Computed values

According to r²SCANh, Ni on the Pb site (Ni_Pb) in B1 PbTe (1-in-16 replacement) has a calculated widest gap near the Fermi level of 1.219 eV, a calculated gap between filled and empty levels of 1.219 eV, a net spin moment of the cell of 2 μB and a largest spin moment on one atom of 1.478 μB. In the lab, undoped PbTe (rock salt, Fm-3m) shows a band gap of 0.31 eV (300 K).
At the r²SCAN0 level, HgAg2GeSe2Te2 in #5 shows a calculated widest gap near the Fermi level of 1.328 eV and a calculated gap between filled and empty levels of 1.328 eV.
At the HSE06 level, sillimanite (Al2SiO5) shows a calculated widest gap near the Fermi level of 7.082 eV and a calculated gap between filled and empty levels of 7.082 eV. In experiments on it, the band gap is 9.1 eV (single crystal, XPS valence edge plus core-level electron energy loss onset).
According to HISS, Pb on the Ge site (Pb_Ge) in GeSe2 in #122 (1-in-10 replacement) has a calculated widest gap near the Fermi level of 2.154 eV and a calculated gap between filled and empty levels of 2.154 eV. In the lab, undoped GeSe2 (amorphous) shows an optical gap of 2.25 eV.
At the LDA level, TaS2H in #160 shows a calculated widest gap near the Fermi level of 1.829 eV and a calculated gap between filled and empty levels of 1.829 eV.
According to HSE06, Fe on the Co site (Fe_Co) in barium cobalt fluoride (BaCo2F6) in #162 (1-in-6 replacement) has a calculated widest gap near the Fermi level of 2.951 eV, a calculated gap between filled and empty levels of 1.961 eV, a net spin moment of the cell of 19 μB and a largest spin moment on one atom of 3.731 μB.
At the HSE06+D3 level, PtZrS3Se in #156 shows a calculated widest gap near the Fermi level of 0.997 eV and a calculated gap between filled and empty levels of 0.997 eV.
According to HISS, In on the Si site (In_Si) (site 1 of 2) in two-layer pseudowollastonite (CaSiO3) in #15 (1-in-6 replacement) has a calculated widest gap near the Fermi level of 4.697 eV, a calculated gap between filled and empty levels of 0.158 eV, a net spin moment of the cell of 1 μB and a largest spin moment on one atom of 0.369 μB.
According to r²SCAN-L, Lu on the W site (Lu_W) in 2H-WSe2 in #194 (1-in-8 replacement) has a calculated widest gap near the Fermi level of 0.537 eV and a calculated gap between filled and empty levels of 0.000 eV. Measurements on undoped WSe2 (P63/mmc) find a band gap of 1.22 eV (indirect).
According to HSE06, Ga on the Cu site (Ga_Cu) in stannite ZnCu2SiTe4 (1-in-8 replacement) has a calculated widest gap near the Fermi level of 0.727 eV and a calculated gap between filled and empty levels of 0.000 eV. Experiment gives undoped ZnCu2SiTe4 (tetragonal, I-42m) a band gap of 1.47 eV.
At the r²SCAN level, a neutral vacant O site (Va_O) in actinium scandium oxide (AcScO3) in #167 (simulation box of 40 atoms) shows a calculated widest gap near the Fermi level of 2.742 eV and a calculated gap between filled and empty levels of 1.380 eV.
According to HSE06, neutral antisite As on the S sublattice (As_S) (site 1 of 2) in AgSAsO in #4 (simulation box of 32 atoms) has a calculated widest gap near the Fermi level of 1.817 eV and a calculated gap between filled and empty levels of 0.000 eV.
According to HSE06, S on the O site (S_O) (site 5 of 6) in magnesium zinc tin oxide (MgZnSnO4) in #8 (1-in-16 replacement) (remark: doubtful) has a calculated widest gap near the Fermi level of 1.287 eV.
According to HSE06, Cd on the Zn site (Cd_Zn) (site 3 of 4) in Zn6SSe5 in #25 (1-in-24 replacement) has a calculated widest gap near the Fermi level of 2.342 eV and a calculated gap between filled and empty levels of 2.342 eV.
According to PBE0, Au on the Sn site (Au_Sn) in Ruddlesden-Popper SnBa2O4 in #139 (1-in-5 replacement) (remark: doubtful) has a calculated widest gap near the Fermi level of 2.185 eV.
At the r²SCAN level, Mg on the Hf site (Mg_Hf) in hafnium oxide (HfO2) in #29 (1-in-8 replacement) shows a calculated widest gap near the Fermi level of 4.184 eV and a calculated gap between filled and empty levels of 0.333 eV. Experimentally, undoped HfO2 (monoclinic, P21/c) has a band gap of 5.8 eV.
At the HSE06 level, Cu on the Cd site (Cu_Cd) (site 3 of 3) in cadmium gallium hafnium oxide (Cd3Ga2HfO8) in #1 (1-in-6 replacement) shows a calculated widest gap near the Fermi level of 2.607 eV, a calculated gap between filled and empty levels of 2.607 eV, a net spin moment of the cell of 1 μB and a largest spin moment on one atom of 0.771 μB.
At the PBEsol+D3(BJ) level, Se on the Te site (Se_Te) in Ga4TeS3 in #8 (1-in-4 replacement) shows a calculated widest gap near the Fermi level of 1.117 eV and a calculated gap between filled and empty levels of 1.117 eV.
According to HSE06, Zn2Hg2S3Te in #6 has a calculated widest gap near the Fermi level of 0.358 eV and a calculated gap between filled and empty levels of 0.358 eV.
At the HSE06+D3(BJ) level, C substituting for N (site 1 of 2) in CoN2O2I in Pnma (1 in 16) (remark: doubtful: the cells may be in different spin or electronic states, so their differences needn't come from the stated change) shows a calculated widest gap near the Fermi level of 2.732 eV, a calculated gap between filled and empty levels of 2.732 eV and a largest spin moment on one atom of 1.708 μB.
According to HISS, Pb substituting for Ga in In6Ga2PtO8 in Fm-3m (1 in 4) has a calculated widest gap near the Fermi level of 2.586 eV, a calculated gap between filled and empty levels of 0.000 eV, a net spin moment of the cell of 1 μB and a largest spin moment on one atom of 0.047 μB.
At the B3LYP level, scheelite-type VScO4 shows a calculated widest gap near the Fermi level of 4.394 eV and a calculated gap between filled and empty levels of 4.394 eV. As measured, VScO4 (I41/amd) has an optical gap of 3.49 eV (77 K, lowest band of the luminescence excitation spectrum).
According to DD-RSH-CAM, strontium hafnium oxide (Sr2Hf3O8) in #12 has a calculated widest gap near the Fermi level of 7.621 eV and a calculated gap between filled and empty levels of 7.621 eV.
According to HSE06, a neutral vacant O site (Va_O) (site 6 of 7) in Cu3K2Ge5O14 in #2 (simulation box of 48 atoms) has a calculated widest gap near the Fermi level of 2.465 eV, a calculated gap between filled and empty levels of 2.465 eV, a net spin moment of the cell of 6 μB and a largest spin moment on one atom of 0.760 μB.